Computed values

Within DFT-HSE06, TiWCu (P4/nmm) (+3.6% biaxial strain in the (110) plane) is found to have a density of states within about 0.2 eV of the Fermi level of 0.405 states/eV per atom.

Within MS0, TiNbNi2Zn2 (P-3m1) is found to have a density of states within about 0.2 eV of the Fermi level of 0.414 states/eV per atom.

SrAu2Si2 (I4/mmm) (on the lattice of SrCu2Si2) was studied in HLE17, where its density of states within about 0.2 eV of the Fermi level equals 0.248 states/eV per atom.

Within DFT-PBEsol, C<sub>4</sub>GeSn<sub>5</sub> (I-4m2, #119) is found to have a density of states within about 0.2 eV of the Fermi level of 0.179 states/eV per atom.

NbO (Pm-3m, #221) (at p = 10 GPa) was studied in DFT-PBEsol, where its density of states within about 0.2 eV of the Fermi level equals 0.365 states/eV per atom, its Drude plasma energy (mean over directions) equals 5.788 eV and its resistivity times mean free path, ρλ (mean over directions) equals 9.713 10⁻¹⁶ Ω m².

SSe<sub>3</sub>TiZr (P3m1, #156) was studied in r²SCAN+D3(BJ), where its density of states within about 0.2 eV of the Fermi level equals 0.325 states/eV per atom.

AsGa<sub>2</sub>In<sub>3</sub>N<sub>4</sub> (R3m, #160) (+2.25% uniaxial strain parallel to [0001]) was studied in DFT-r2SCAN, where its density of states within about 0.2 eV of the Fermi level equals 0.052 states/eV per atom, its energy relative to the unstrained cell equals 4.969 meV/atom and its uniaxial stress, positive in tension equals 4.531 GPa.

Au<sub>2</sub>Cd<sub>2</sub>MgY (P-3m1, #164) (+1.5% biaxial strain parallel to (0001)) was studied in DFT (LDA), where its density of states within about 0.2 eV of the Fermi level equals 0.488 states/eV per atom, its energy relative to the unstrained cell equals 6.512 meV/atom and its mean in-plane stress, positive in tension equals 3.286 GPa.

CHfN<sub>2</sub>Ta<sub>2</sub> (I4mm, #107) was studied in DFT-r2SCAN, where its density of states within about 0.2 eV of the Fermi level equals 0.257 states/eV per atom, its Drude plasma energy (mean over directions) equals 7.690 eV, its Drude plasma energy (in the basal plane) equals 9.312 eV, its Drude plasma energy (along c) equals 1.995 eV, its resistivity times mean free path, ρλ (mean over directions) equals 8.400 10⁻¹⁶ Ω m² and its resistivity times mean free path, ρλ (in the basal plane) equals 5.768 10⁻¹⁶ Ω m².

AsN<sub>3</sub>Nb<sub>3</sub>Ta (Pmm2, #25) was studied in DFT (LDA), where its density of states within about 0.2 eV of the Fermi level equals 0.455 states/eV per atom.

Within DFT-r2SCAN, Ti3ReNi2 (P4/mmm) (+3% uniaxial strain along [100], other dimensions held) is found to have a density of states within about 0.2 eV of the Fermi level of 1.058 states/eV per atom, an energy relative to the unstrained cell of 10.69 meV/atom and a uniaxial stress, positive in tension of 8.016 GPa.

Within r²SCAN+SOC, V (Fddd, #70) is found to have a density of states within about 0.2 eV of the Fermi level of 1.226 states/eV per atom and a mean Fermi velocity of 4.052 10⁵ m/s.

Within DFT (LDA), ZnGa3Si4 (Imm2) (on the lattice of ZnGa3Al4) is found to have a density of states within about 0.2 eV of the Fermi level of 0.389 states/eV per atom.

Within v2-sregTM, Heusler Co<sub>2</sub>FeSn is found to have a density of states within about 0.2 eV of the Fermi level of 0.783 states/eV per atom, a mean Fermi velocity of 2.796 10⁵ m/s, a spin polarisation near the Fermi level of -60.16 % and a largest spin moment on one atom of 3.030 μB.

BaC<sub>2</sub>Co<sub>2</sub> (I4/mmm, #139) was studied in AM05, where its density of states within about 0.2 eV of the Fermi level equals 0.315 states/eV per atom.

Within DFT-PBEsol, TaCu3Al2 (P4/mmm) is found to have a density of states within about 0.2 eV of the Fermi level of 0.311 states/eV per atom, a shear modulus (Hill average) of 78.55 GPa, a Young's modulus (Hill average) of 202.2 GPa, an elastic constant C11 of 231.6 GPa, an elastic constant C12 of 122.5 GPa and an elastic constant C13 of 130.4 GPa.

Ge<sub>3</sub>Ni<sub>2</sub>Pt (P4/mmm, #123) was studied in HSEsol, where its density of states within about 0.2 eV of the Fermi level equals 0.283 states/eV per atom, its shear modulus (Hill average) equals 10.81 GPa, its Young's modulus (Hill average) equals 31.74 GPa, its elastic constant C11 equals 192.0 GPa, its elastic constant C12 equals 141.4 GPa and its elastic constant C13 equals 156.3 GPa.

AsIn<sub>2</sub>Sb (P4/nmm, #129) was studied in AM05, where its density of states within about 0.2 eV of the Fermi level equals 0.372 states/eV per atom.

Mg3Ir2PtIn3 (P-62m) was studied in DFT-PBEsol, where its density of states within about 0.2 eV of the Fermi level equals 0.442 states/eV per atom, its shear modulus (Hill average) equals 46.62 GPa, its Young's modulus (Hill average) equals 123.6 GPa, its elastic constant C11 equals 200.6 GPa, its elastic constant C12 equals 99.23 GPa and its elastic constant C13 equals 86.41 GPa.

Within r²SCAN+SOC, AuCa<sub>4</sub>Cu (I422, #97) (+2% biaxial strain parallel to (001)) is found to have a density of states within about 0.2 eV of the Fermi level of 0.690 states/eV per atom, an energy relative to the unstrained cell of 4.930 meV/atom and a mean in-plane stress, positive in tension of 1.294 GPa.

Co<sub>2</sub>NiSn<sub>3</sub> (C2/m, #12) (same cell size and shape as Co<sub>2</sub>NiAl<sub>3</sub>) was studied in BEEF-vdW, where its density of states within about 0.2 eV of the Fermi level equals 0.551 states/eV per atom.

Within DFT-HSE06, As<sub>2</sub>BaCoNi (I-4m2, #119) (remark: doubtful: it relaxed to a cell whose proportions differ from the given one's by over 8%) is found to have a density of states within about 0.2 eV of the Fermi level of 0.405 states/eV per atom, a spin polarisation near the Fermi level of 7.29 %, a shear modulus (Hill average) of 38.24 GPa, a Young's modulus (Hill average) of 94.88 GPa, an elastic constant C11 of 138.6 GPa and an elastic constant C12 of 8.15 GPa.

Co<sub>2</sub>NbTi (Fm-3m, #225) was studied in DFT-HSE06, where its density of states within about 0.2 eV of the Fermi level equals 0.572 states/eV per atom, its spin polarisation near the Fermi level equals 73.73 %, its shear modulus (Hill average) equals 85.82 GPa, its Young's modulus (Hill average) equals 219.8 GPa, its elastic constant C11 equals 257.7 GPa and its elastic constant C12 equals 121.9 GPa.

Within DFT-HSE06, L12 AlNi<sub>3</sub> (+1.6% biaxial strain parallel to (001)) is found to have a density of states within about 0.2 eV of the Fermi level of 0.230 states/eV per atom, a spin polarisation near the Fermi level of 18.88 %, a largest spin moment on one atom of 0.552 μB, an energy relative to the unstrained cell of 3.585 meV/atom and a mean in-plane stress, positive in tension of 2.958 GPa. When unstrained AlNi3 (cubic Cu3Au type (L1_2), Pm-3m) is measured, the ordered moment is 0.075 μB (for Ni, magnetisation).